r2SCAN+rVV10 gives MoSSe (No. 8) a volume of 19.4 Å³ per atom.
vdW-DF-cx predicts that AlSc₂N₃ (No. 139) has a volume of 10.4 Å³ per atom.
Experiment gives HgSe (F-43m) a volume of 28.15 Å³/atom (diffraction). r2SCAN+D3(BJ) gives zinc blende HgSe (No. 216) a volume of 29.3 Å³ per atom.
Experiment gives SiO2 (P3221) a volume of 12.57 Å³/atom (diffraction). non-SCC DFTB (tight binding) gives SiO₂ (No. 141) a volume of 8.2 Å³ per atom.
revPBE predicts that RuTiO₃ (No. 161) has a volume of 10.6 Å³ per atom.
PBEsol predicts that YScAlInN4 (Pmm2) has a volume of 11.6 Å³ per atom.
Measurements on RhTe2 (Pa-3) find a volume of 22.27 Å³/atom (diffraction). PET-OMat-S (machine-learned potential) predicts that 1T-RhTe₂ (No. 164) has a volume of 24.7 Å³ per atom.
Experiment gives AlScO3 (Pnma) a volume of 9.30 Å³/atom (293 K, diffraction). MACE-MPA-0 (machine-learned potential) predicts that AlScO₃ (No. 161) has a volume of 10.0 Å³ per atom.
In the lab, MnB (Pnma) shows a volume of 8.59 Å³/atom (300 K, diffraction). PET-OMat-S (machine-learned potential) predicts that beta-MnB has a volume of 8.4 Å³ per atom.
PET-OMat-S (machine-learned potential) predicts that ordered Pt₃Si₀.₅Ge₁.₅ (No. 12) has a volume of 16.2 Å³ per atom.
When VF3 (R-3c) is measured, the volume is 12.95 Å³/atom (diffraction). LDA predicts that VF₃ (No. 167) has a volume of 11.0 Å³ per atom.
EAM (force field) gives Mo₄Ta (No. 87) a volume of 16.0 Å³ per atom.
LDA gives A15 AlNb₃ (No. 223) a volume of 16.6 Å³ per atom.
PBEsol gives ordered PbHf₀.₅Ti₀.₅O₃ (No. 99) a volume of 13.3 Å³ per atom.
MACE-MPA-0 (machine-learned potential) gives In2Al8P5SbAs4 (Cm) a volume of 23.5 Å³ per atom.
Measurements on ScN (Fm-3m) find a volume of 10.94 Å³/atom (diffraction). PBE predicts that B1 ScN has a volume of 11.5 Å³ per atom.